In$_{3}$B$_{2}$P$_{2}$As$_{3}$ [R3m, No. 160] by PBEsol -> mean atomic volume 21.0 Å^3/atom
Sn$_{4}$SSe$_{2}$Te [R3m, No. 160] by SOGGA11 -> mean atomic volume 26.1 Å^3/atom
InAlN$_{2}$ [R3m, No. 160], -1.6% equibiaxial strain in (10$\bar{1}$0) by r²SCAN -> mean atomic volume 12.7 Å^3/atom
palladium diselenide [Pbca, No. 61], -2% strain applied along the [100] axis by optPBE-vdW -> mean atomic volume 21.0 Å^3/atom; vs lab value: unstrained PdSe2 (Pbca): volume = 21.20 Å³/atom (diffraction)
ZnLaCoAl2 [P4/mmm] by r²SCAN -> mean atomic volume 19.0 Å^3/atom
BeCu$_{2}$Cl$_{4}$ [I$\bar{4}$2m, No. 121], at p = 4 GPa by r2SCAN+rVV10 -> mean atomic volume 17.7 Å^3/atom
Ga$_{2}$Al$_{3}$P$_{5}$ [R3m, No. 160], at p = 1 GPa by LDA -> mean atomic volume 19.7 Å^3/atom
Mn$_{8}$B$_{3}$C [P422, No. 89] by MACE-MPA-0 (machine-learned potential) -> mean atomic volume 8.6 Å^3/atom
Ga$_{5}$Al$_{2}$P$_{3}$Sb$_{4}$ [R3m, No. 160], at p = 4.5 GPa by HSE06 -> mean atomic volume 23.7 Å^3/atom
Ba2CoGa [R3m] by HSE06 -> mean atomic volume 35.7 Å^3/atom
Ca2PtAuP2 [P-6m2], +4.5% biaxial strain in the (001) plane by HSE06 -> mean atomic volume 21.8 Å^3/atom
ReB [Pnma, No. 62] by r²SCAN -> mean atomic volume 10.2 Å^3/atom
Ti$_{3}$Au [I4/mmm, No. 139] by TPSS -> mean atomic volume 16.5 Å^3/atom; vs lab value: Ti3Au (Pm-3m): volume = 17.83 Å³/atom (diffraction)
CuSi [Immm], at 10 GPa by r²SCAN -> mean atomic volume 12.9 Å^3/atom
Mg$_{2}$Zn$_{3}$O$_{5}$ [I4/mmm, No. 139] by PBEsol -> mean atomic volume 9.6 Å^3/atom
monoclinic Cs4H4TeSSe2 [#8] by SevenNet-0+D3(BJ) (machine-learned potential) -> mean atomic volume 32.2 Å^3/atom